First-principles data

## CoCrF6 (R-3, #148)
r2SCAN+rVV10 results
E_form: -2.65 eV atom⁻¹

## Mg2CdSn3O6 (Cm)
DFT-PBEsol results
mh* (harmonic average over directions): 0.797 m_e

## Mg2N3Ta (C2/c, #15), +1.5% uniaxial deformation along [010]
hybrid DFT (HSE06) results
computed E_gap: 2.65 eV

## MoVPt2Se8 (P2/m)
hybrid DFT (HSE06) results
remark: doubtful: it includes the strain energy of another functional's geometry
E_form: -0.50 eV atom⁻¹

## AgAsCu2Se4 (P-42m, #111)
AM05 results
volume: 20.3 Å³ per atom

## C3Si (Imm2)
DFT-PBEsol results
density: 2.924 g/cm3
mean distance to the closest neighbouring atom: 1.568 angstrom
unit-cell parameter a: 2.713 angstrom
lattice parameter b: 10.99 angstrom
c-axis length: 4.885 angstrom
mean distance d_avg of the 4 nearest atoms from the C site: 1.731 angstrom

## W3Ru2Ni (P4/mmm)
r2SCAN+rVV10 results
volume: 14.1 Å³ per atom

## MnNi7 (Fm-3m, #225), at p = 8 GPa
DFT-PBEsol results
unit-cell parameter a: 6.900 angstrom
density: 9.418 g/cm3
mean distance to the closest neighbouring atom: 2.439 angstrom
shortest center-to-vertex distance in the Mn coordination polyhedron: 2.439 angstrom
largest Mn–ligand distance in the first coordination shell: 2.439 angstrom
relative volume change: -3.328 %

## Sc2H2ClBr3 (P3m1)
HSE06+D3 results
unit-cell parameter a: 3.556 angstrom
c-axis length: 13.96 angstrom
density: 3.989 g/cm3
mean distance to the closest neighbouring atom: 2.388 angstrom

## LaSi2Zn (P2_1/m, #11), +1.5% uniaxial deformation along [100]
PET-OMat-S (machine-learned potential) results
volume: 20.2 Å³ per atom

## B1 CdTe
DFT (r2SCAN) results
volume: 28.2 Å³ per atom
expt.: CdTe (F-43m): volume 34.01 Å³/atom (diffraction)

## S (C2/c, #15), shear strain of +1.5% between the [010] and [001] directions
TM results
remark: doubtful
mh* (harmonic average over directions): 0.631 m_e